{"compound": "Tl2ZnZrS4", "space_group": "C2/m, monoclinic", "system": "+3% (001) biaxial strain", "method": "PBE", "orientationally averaged effective hole mass (harmonic average) [m0]": 0.645, "E(ε) − E(0) [meV/atom]": 7.902, "average in-plane stress (σxx + σyy)/2 (tensile > 0) [GPa]": 1.645}
{"compound": "Ba2ScTe3F", "space_group": "I4mm, tetragonal", "system": "at 3 gigapascals", "method": "PBE", "calculated energy gap [eV]": 0.59}
{"compound": "SnSi2Ge3", "space_group": "P3m1, trigonal", "system": "-0.5% uniaxial strain parallel to [1-100]", "method": "MACE-MPA-0 (machine-learned potential)", "cell volume per atom [Å3/atom]": 24.1}
{"compound": "PtPdGe2", "space_group": "Pmn21", "system": "+2% uniaxial strain along [100]", "method": "LAK", "calculated energy gap [eV]": 0.00}
{"compound": "manganese(II) oxide", "space_group": "R-3m, rhombohedral", "observed": "MnO (Fm-3m): band gap 3.6 eV", "method": "PBE", "calculated energy gap [eV]": 0.87}
{"compound": "Pb2FeSe2Te", "space_group": "P3m1, trigonal", "method": "PBE", "remark": "doubtful: it includes the strain energy of another functional's geometry", "enthalpy of formation [eV/atom]": -0.20}
{"compound": "SnGe5Si2", "space_group": "R3m, rhombohedral", "system": "-0.75% (0001) biaxial strain", "method": "PBE", "perpendicular strain ε⊥ along the (0001) normal [%]": 0.306}
{"compound": "Mg5ZnSe6", "space_group": "Cmmm", "method": "MACE-MPA-0 (machine-learned potential)", "G_VRH [GPa]": 40.82, "Hill-averaged Young's modulus [GPa]": 100.8, "Poisson's ratio from the Hill-averaged bulk and shear moduli": 0.234, "longitudinal wave velocity of the polycrystalline aggregate [km s⁻¹]": 5.146, "speed of sound (shear waves, polycrystal) [km s⁻¹]": 3.033, "Debye temperature from elastic constants [K]": 365.0}
{"compound": "hafnium diselenide", "space_group": "P63/mmc, hexagonal", "method": "optB88-vdW", "remark": "doubtful", "density of states within about 0.2 eV of the Fermi energy [states/eV per atom]": 0.106}
{"compound": "Ga2AlSb3", "space_group": "Imm2, orthorhombic", "method": "r2SCAN", "lowest ω_opt(Γ) (< 0 if imaginary) [cm-1]": 59.55}
{"compound": "tin monosulfide", "space_group": "P63mc, hexagonal", "system": "constrained to the PbS lattice", "method": "rev-vdW-DF2", "remark": "without LO-TO splitting", "maximum zone-center phonon frequency (no LO-TO splitting) [cm-1]": 235}
{"compound": "Mg5Zn2O7", "space_group": "R-3m, rhombohedral", "system": "ε = -2.25% along [11-20], all other strain components zero", "method": "PBEsol", "orientationally averaged effective hole mass (harmonic average) [m0]": 1.087, "E(ε) − E(0) [meV/atom]": 5.287, "longitudinal stress in uniaxial tension (+) or compression (−) [GPa]": -7.845}
{"compound": "Pt2GeSi", "space_group": "Pmc21, orthorhombic", "system": "-3% uniaxial strain parallel to [010]", "method": "PBE", "cell volume per atom [Å3/atom]": 16.0}
{"compound": "Li3SnC2", "space_group": "Imm2, orthorhombic", "method": "HSE06@PBE", "calculated minimum vertical band gap [eV]": 1.385}
{"compound": "GaAl3O6", "space_group": "R3, rhombohedral", "system": "[1-100], [11-20] shear strain component = +2.25%", "method": "PBE", "E(ε) − E(0) [meV/atom]": 1.912, "shear stress [GPa]": 3.020}
{"compound": "tetragonal barium titanate", "system": "+2% uniaxial strain parallel to [100]", "observed": "unstrained BaTiO3 (P4mm): highest zone-centre phonon 515 cm⁻¹ (single crystal, Raman)", "method": "PBEsol", "remark": "without LO-TO splitting", "maximum zone-center phonon frequency (no LO-TO splitting) [cm-1]": 510}
{"compound": "Mn3PtCo2Sb3", "space_group": "P3m1, trigonal", "method": "PBEsol", "calculated energy gap [eV]": 0.00}
{"compound": "KAuS5", "space_group": "Ibam", "system": "+1.2% shear strain between [010] and [001]", "method": "PBE", "average nearest-neighbor distance [Å]": 2.302, "shortest Au–X distance (X in the first shell) [Å]": 2.320, "largest Au–ligand distance in the first coordination shell [Å]": 2.320}
{"compound": "Hf3TiO8", "space_group": "Immm, orthorhombic", "system": "+0.75% (001) biaxial strain", "method": "PBEsol", "a-axis lattice constant [Å]": 6.323, "b-axis lattice constant [Å]": 6.778, "unit-cell parameter c [Å]": 6.712, "ρ [g/cm^3]": 8.212, "average nearest-neighbor distance [Å]": 2.019, "shortest Ti–X distance (X in the first shell) [Å]": 1.973}
{"compound": "sodium hydride", "space_group": "Fm-3m, cubic", "system": "-1.2% uniaxial strain parallel to [001]", "observed": "unstrained NaH (Fm-3m): volume 14.53 Å³/atom (diffraction)", "method": "PET-OMat-S (machine-learned potential)", "cell volume per atom [Å3/atom]": 14.0}
{"compound": "pyrite-type PtSb2", "space_group": "Pa-3", "method": "PBEsol", "remark": "doubtful", "density of states within about 0.4 eV of the Fermi energy [states/eV per atom]": 0.155}
{"compound": "half-Heusler LuPtBi", "space_group": "F-43m, cubic", "observed": "Debye temperature 190 K (cubic half-Heusler, calorimetric, specific heat)", "method": "PBEsol", "Poisson's ratio from the Hill-averaged bulk and shear moduli": 0.312, "longitudinal wave velocity of the polycrystalline aggregate [km s⁻¹]": 3.473, "speed of sound (shear waves, polycrystal) [km s⁻¹]": 1.814, "Debye temperature from elastic constants [K]": 210.2}
{"compound": "SnSiO4", "space_group": "F-43m, cubic", "method": "HSE03", "calculated energy gap [eV]": 4.54}
{"compound": "LiAlPBr", "space_group": "P63mc, hexagonal", "method": "PBEsol", "density of states within about 0.2 eV of the Fermi energy [states/eV per atom]": 0.303}
{"compound": "La3Ge2N3O4", "space_group": "Immm, orthorhombic", "method": "MACE-MPA-0 (machine-learned potential)", "remark": "without LO-TO splitting", "maximum zone-center phonon frequency (no LO-TO splitting) [cm-1]": 768}
{"compound": "LuSc3O6", "space_group": "R3, rhombohedral", "method": "PBEsol", "remark": "doubtful", "orientationally averaged effective hole mass (harmonic average) [m0]": 1.976}
{"compound": "RhCu2Al3", "space_group": "Fmm2, orthorhombic", "method": "MACE-MPA-0 (machine-learned potential)", "cell volume per atom [Å3/atom]": 14.1}
{"compound": "GeSn2N4", "space_group": "Pm, monoclinic", "method": "PET-MAD-S 1.6 (machine-learned potential)", "enthalpy of formation [eV/atom]": 0.12}
{"compound": "CoNiGe", "space_group": "P3m1, trigonal", "method": "PBE", "net magnetization [μB per atom]": 0.16}
{"compound": "zirconium diselenide", "system": "freestanding sheet, uniaxial ε = +2.4% along the shortest lattice translation", "method": "GFN1-xTB (tight binding)", "remark": "without LO-TO splitting", "maximum zone-center phonon frequency (no LO-TO splitting) [cm-1]": 203}
{"compound": "KNaNiF4", "space_group": "Fmm2", "system": "at 7.5 GPa", "method": "PBE", "largest atomic spin magnetic moment [μ_B]": 1.549}
{"compound": "TaNbO5", "space_group": "Pm", "system": "+1.5% biaxial strain in the (001) plane", "method": "HSE06@PBE", "calculated energy gap [eV]": 3.43}